First-principles data

Q: What does r2SCAN give for CuPt-ordered Ga2AsP (R3m) (remark: with a line 68% as strong at 342 cm⁻¹)?
A: The position of the strongest Raman peak above 50 cm⁻¹ is 273 cm^-1.

Task: estimate the r2SCAN result for scheelite-type CaZnF4.
Answer: position of the strongest Raman peak above 50 cm⁻¹ 478 cm^-1, absolute Raman efficiency of the dominant line at wavenumbers greater than 50 cm⁻¹ 11.5 10⁻⁹ per cm and steradian, total Raman efficiency S_tot for shifts above 50 cm⁻¹ without LO lines 43.2 10⁻⁹ per cm and steradian, area fraction of the strongest peak in the Raman spectrum 27 % and maximum zone-center phonon frequency without the nonanalytic correction 478 cm^-1
In the lab, it shows a highest zone-centre phonon of 474 cm⁻¹ (scheelite, single crystal, 300 K, Raman scattering).

Task: estimate the r2SCAN result for Dy4Te3S4 (C2/m, #12).
Answer: position of the strongest Raman peak above 50 cm⁻¹ 188 cm^-1, absolute Raman efficiency of the dominant line at wavenumbers greater than 50 cm⁻¹ 22653.7 10⁻⁹ per cm and steradian, total Raman efficiency S_tot for shifts above 50 cm⁻¹ without LO lines 38057.7 10⁻⁹ per cm and steradian, area fraction of the strongest peak in the Raman spectrum 60 % and maximum zone-center phonon frequency without the nonanalytic correction 323 cm^-1

Q: What does r2SCAN give for K2UOS3 (Pnma, #62)?
A: The position of the strongest Raman peak above 50 cm⁻¹ is 371 cm^-1, the absolute Raman efficiency of the dominant line at wavenumbers greater than 50 cm⁻¹ is 2137.4 10⁻⁹ per cm and steradian, the total Raman efficiency S_tot for shifts above 50 cm⁻¹ without LO lines is 4552.7 10⁻⁹ per cm and steradian, the area fraction of the strongest peak in the Raman spectrum is 47 % and the maximum zone-center phonon frequency without the nonanalytic correction is 740 cm^-1.

Task: estimate the r2SCAN+U result for Zn2Mo3O8 (P63mc, #186).
Answer: position of the strongest Raman peak above 50 cm⁻¹ 462 cm^-1, absolute Raman efficiency of the dominant line at wavenumbers greater than 50 cm⁻¹ 687.6 10⁻⁹ per cm and steradian, total Raman efficiency S_tot for shifts above 50 cm⁻¹ without LO lines 4192.2 10⁻⁹ per cm and steradian, area fraction of the strongest peak in the Raman spectrum 16 % and maximum zone-center phonon frequency without the nonanalytic correction 847 cm^-1

Q: What does r2SCAN give for ScCd2 (P6/mmm, #191)?
A: The position of the strongest Raman peak above 50 cm⁻¹ is 166 cm^-1 and the maximum zone-center phonon frequency without the nonanalytic correction is 166 cm^-1.